First-principles data

Task: estimate the optB88-vdW result for antimony replacing tin (Sb(Sn)) (site 1 of 2) in ordered Sn₀.₂₅Si₀.₂₅Ge₀.₅ in Pmc2₁ (1 in 8) (remark: doubtful: it includes the strain energy of another functional's geometry).
Answer: energy of substitution 0.40 eV

Q: What does MACE-MPA-0 (machine-learned potential) give for fluorite neptunium dioxide?
A: The E_form is -3.32 eV per atom.
Experimentally, NpO2 (Fm-3m) has a formation enthalpy of -1070 kJ/mol, or -3.71 eV/atom (298 K).

Task: estimate the r2SCAN result for a neutral nickel-on-iron antisite (Ni(Fe)) (next to 3 Co, 4 Fe and 1 Ni) in NiCoFe₆ in R-3m (32-atom cell, from the pure elements).
Answer: defect formation enthalpy ΔH_f 0.47 eV

Task: estimate the PBEsol result for gold replacing platinum (Au(Pt)) (site 3 of 4) in Pt₉RuMg₂ in P4/mmm (1 in 18).
Answer: energy of substitution 0.31 eV